First-principles data

Task: estimate the r²SCAN+rVV10 result for NaLiBe2F6 (I-42d).
Answer: density ρ 2.19 g/cm3 and crystal binding energy relative to isolated atoms 4.91 eV atom⁻¹

Q: What does DFT (r2SCAN) give for ThTa2O7 (C2/m)?
A: The heat of formation is -3.44 eV atom⁻¹.

Q: What does r²SCAN+U give for Li2Ni2TiO5 (C2/m)?
A: The density ρ is 4.88 g/cm3 and the ΔE vs. competing phases is 23 meV/atom.

Q: What does the Bethe-Salpeter equation (on r²SCAN's bands) give for matlockite PbClF?
A: The BSE-calculated electron–hole binding energy of the lowest-lying spin-singlet exciton is 0.286 eV.

Task: estimate the DFT (r2SCAN) result for Ti2CuH2 (I4/mmm).
Answer: highest Γ-point phonon frequency without LO–TO splitting 1341 1/cm, lowest optic-mode frequency ω_opt,min 155 1/cm and in-phase vibration frequency of H and its periodic replicas 1238 1/cm

Task: estimate the DFT (r2SCAN) result for CsHfReO6 (Imma).
Answer: heat of formation -2.49 eV atom⁻¹

Task: estimate the DD-r²SCANH with spin-orbit coupling result for orthorhombic LaGaO3 (Pnma).
Answer: calculated band gap 6.36 eV
Experiment gives it a band gap of 4.4 eV.

Q: What does r²SCAN+rVV10 give for BiSbO2I2 (P4mm)?
A: The density ρ is 7.18 g/cm3, the ΔE vs. competing phases is 51 meV/atom and the crystal binding energy relative to isolated atoms is 3.33 eV atom⁻¹.

Q: What does r²SCAN+D4 give for DySBr (Pmmn)?
A: The density ρ is 5.14 g/cm3 and the ΔE vs. competing phases is -8 meV/atom.
In the lab, DySBr (Pmmn) shows a density of 5.24 g/cm³ (FeOCl type, X-ray density).

Task: estimate the a model fitted to full electron-phonon transport (PBEsol, on bands fitted to HSE06's, with spin-orbit coupling) result for HfSeS (P3m1) (carriers: holes).
Answer: optimal orientation-averaged p-type S²σ from a model fitted to full e-ph matrix elements 4.9 μW/(cm K²)

Q: What does DFT (r2SCAN) give for BeTiO3 (Cc)?
A: The net magnetic moment μ is 0.00 Bohr magnetons per atom.

Q: What does DFT (r2SCAN) give for NaGdNiH6 (F-43m)?
A: The heat of formation is -0.39 eV atom⁻¹.

Q: What does DFT (r2SCAN) give for MgGa2Ge2O8 (P21)?
A: The density ρ is 4.43 g/cm3 and the crystal binding energy relative to isolated atoms is 4.97 eV atom⁻¹.

Task: estimate the hybrid DFT (HSE06) result for Nb3Sb2Se5 (I-43m).
Answer: atomic volume 20.2 Å^3/atom

Q: What does DFT (r2SCAN) give for LuTiB4 (P6/mmm)?
A: The net magnetic moment μ is 0.00 Bohr magnetons per atom.

Q: What does DFT (r2SCAN) give for Li2O (Fm-3m)?
A: The m*_DOS,e is 1.12 mₑ, the lightest principal electron mass is 0.52 mₑ, the heaviest principal electron mass is 0.52 mₑ, the energy separation to the next conduction band at the CBM is 5.00 eV, the m*_DOS,h is 7.14 mₑ and the lowest hole effective mass in any crystal direction is 2.18 mₑ.

Q: What does r²SCAN+rVV10 give for RbMo2SbO8 (Pcca)?
A: The heat of formation is -2.02 eV atom⁻¹.

Task: estimate the DFT (r2SCAN) result for MgIr3Al2 (Cmmm).
Answer: electrical resistivity at 300 K 1.9 μΩ-cm

Task: estimate the hybrid DFT (HSE06) result for Sr4OI6 (P63mc).
Answer: calculated smallest valence-to-conduction band separation at the same k-point 4.79 eV and calculated band gap including spin-orbit coupling 4.57 eV

Q: What does DFT (r2SCAN) give for beta-K2CO3 (C2/c)?
A: The heat of formation is -1.91 eV atom⁻¹.
In the lab, K2CO3 (monoclinic, P21/c) shows a formation enthalpy of -273.93 kcal/mol.

Task: estimate the DFT (r2SCAN) result for ScZr2In (P4/mmm).
Answer: net magnetic moment μ 0.00 Bohr magnetons per atom

Task: estimate the r²SCAN+rVV10 result for BaHg2I2 (P-3m1).
Answer: heat of formation -1.07 eV atom⁻¹

Q: What does r²SCAN+rVV10 give for Zr3Be2C4 (R-3m)?
A: The density ρ is 5.68 g/cm3, the ΔE vs. competing phases is 50 meV/atom, the crystal binding energy relative to isolated atoms is 7.02 eV atom⁻¹ and the DOS at E_F is 0.11 per eV per atom.

Q: What does DFT (r2SCAN) give for Tl2Cu2ZrS4 (C2/m)?
A: The net magnetic moment μ is 0.00 Bohr magnetons per atom.